- B5Bi2As2Sb (R3m), +2% biaxial strain in the (0001) plane: DFT (r2SCAN) calculated VBM–CBM gap 0.26 eV
- CaSnTe2 (P4/mmm): hybrid DFT (HSE06) (remark: doubtful: it includes the strain energy of another functional's geometry) mixing energy relative to SnTe and CaTe in the Fm3̄m structure -29.52 meV atom⁻¹
- In₂Al₂N₃As (C2): GW (G0W0@HSE06) calculated direct band gap 1.098 eV
- Zn₄SeS₂Te (Cm), under uniaxial strain of +3.6% in the [100] direction, other dimensions fixed: Stillinger-Weber (force field) E(ε) − E(0) 11.34 meV atom⁻¹, uniaxial normal stress (compression negative) 4.346 GPa
- SnGe₂C (R3m), (0001) biaxial strain, ε = -1%: DFT (PBEsol) average volume per atom 18.9 Å^3/atom
- Sc6LiCd2Ga3 (Immm): hybrid DFT (HSE06) average volume per atom 19.9 Å^3/atom
- SrMgZn2HF7 (Amm2): DFT (PBEsol) relative permittivity εr (electronic contribution, averaged over directions) 2.557, direction-averaged n(0) 1.599
- Zn₄CdS₃Te₂ (P1): DFT (PBEsol) isotropic aggregate VP 4.330 km/s, transverse wave speed cT in a polycrystalline solid 2.251 km/s, θD^el 262.4 K
- Pt₃InSb (P6̄m2): hybrid DFT (HSE06) frequency of the lowest Γ-point optical mode (negative values denote imaginary frequencies) 42.58 cm-1
- α-GeTe: DFT (r2SCAN) average volume per atom 28.0 Å^3/atom; vs experiment: GeTe (Fm-3m): volume 26.81 Å³/atom (diffraction)
- PdAu₂In (I4̄m2): PET-OMAD-S (machine-learned potential) θD^el 179.0 K
- Fr2BiP2 (Fmmm): DFT (PBEsol) Γ-point frequency of the computational cell's topmost phonon branch 479.8 cm-1
- KCuCl₂ (I4̄2d), (001) biaxial strain, ε = -1.5%: DFT (PBEsol) static k value 8.9
- IrZn2Ge (P63/mmc): SevenNet-l3i5 (machine-learned potential) elastic stiffness c44 18.73 GPa, VRH Poisson's ratio 0.414, isotropic aggregate VP 3.762 km/s, transverse wave speed cT in a polycrystalline solid 1.443 km/s, θD^el 194.4 K
- Cd4HgSe5 (R3m), at 8 GPa: hybrid DFT (HSE06) (remark: without LO-TO splitting) top zone-centre optical mode 229 cm-1
- BaAu₂O₄ (I4₁/a): r²SCAN+D3(BJ)-ATM frequency of the lowest Γ-point optical mode (negative values denote imaginary frequencies) 89.04 cm-1, relative permittivity εr (electronic contribution, averaged over directions) 5.843, direction-averaged n(0) 2.417
- Sn₃Ge₃S₂Se₂Te₂ (Cm): DFT (r2SCAN) (remark: doubtful: it relaxed to a cell whose proportions differ from the given one's by over 8%) formation enthalpy -0.23 eV per atom
- ScAuPb (F-43m): DFT (PBEsol) polycrystalline shear modulus in the Voigt-Reuss-Hill approximation 38.31 GPa, isotropic Young's modulus in the Voigt–Reuss–Hill (VRH) scheme 100.5 GPa, elastic stiffness c11 126.1 GPa, elastic stiffness c12 70.47 GPa, elastic stiffness c44 47.49 GPa, VRH Poisson's ratio 0.312
- Al2BN2P (Imm2), on the lattice of Ga2BN2P: EV93 calculated VBM–CBM gap 1.35 eV
- Sn₂Te (P6₃/mmc), cell parameters taken from Pt₂Te: hybrid DFT (HSE06) calculated VBM–CBM gap 0.00 eV
- CrFeF₆ (R3̄): DFT (r2SCAN) (remark: not the ground state) formation enthalpy -2.85 eV per atom
- Cu2ZnCdV2O8 (C2/m): hybrid DFT (HSE06) (remark: doubtful: it includes the strain energy of another functional's geometry) mixing energy relative to CuCdVO₄ and CuZnVO₄ in the Cmcm structure 1.527 meV atom⁻¹
- MgMoRuIr (F4̄3m), cell parameters taken from MgTaRuIr: DFT-LDA net magnetization 0.00 μ_B/atom
- ordered Si₀.₅Sn₀.₅ (Cm), under 1.5 GPa: GFN1-xTB (tight binding) (remark: doubtful: this method may have relaxed the cell to another structure than the given one; without LO-TO splitting) top zone-centre optical mode 488 cm-1
- Heusler NbCo₂Al (Fm3̄m), +1.6% biaxial (001) strain at constant perpendicular cell length: WC calculated VBM–CBM gap 0.00 eV
- KNaSe (P4/nmm): GAM formation enthalpy -0.91 eV per atom
- ZrTiO4 (C2), -1.5% biaxial strain in the (001) plane: DFT-LDA calculated direct band gap 2.732 eV; vs experiment: unstrained ZrTiO4 (alloy, Pbcn): band gap 3.65 eV (diffuse reflectance at room temperature)
- CaAg₅Mg (I4̄m2): PET-OMAD-S (machine-learned potential) (remark: without LO-TO splitting) top zone-centre optical mode 290 cm-1
- Nb₃VAu₃ (P6̄m2): DFT (PBEsol) (remark: not the ground state) calculated VBM–CBM gap 0.00 eV
- NaAgZnS₂ (P3m1): hybrid DFT (HSE06) average volume per atom 20.5 Å^3/atom
- ordered Hf₀.₅Zr₀.₅Cu (P4mm): TASK DOS within ~0.2 eV of EF 0.507 states/eV per atom, ⟨vF⟩ 4.971 10⁵ m/s
- FeNi₅Ga₂ (I4/mmm): DFT (r2SCAN) ρ_calc 8.957 g/cc, ⟨dNN⟩ 2.501 Å, unit cell dimension a 5.126 Å, lattice constant c 6.897 Å, average nearest-neighbor distance around Fe (CN = 12) 2.522 Å, average nearest-neighbor distance around Ni (CN = 12) 2.522 Å